Calculations on Ti₂CaBaO₆ (No. 25) with rigid-ion Morse (force field) (remark: doubtful) yield a volume of 12.1 Å3/atom. With BEEF-vdW, we obtain for PbPdI₆ (No. 166) a volume of 44.9 Å3/atom. With rev-vdW-DF2, we obtain for SbNS₂Cl₆ (No. 71) a volume of 25.6 Å3/atom. As measured, it has a volume of 26.22 Å³/atom (diffraction). Calculations on CSi₄ (No. 141) with HSE yield a volume of 15.7 Å3/atom.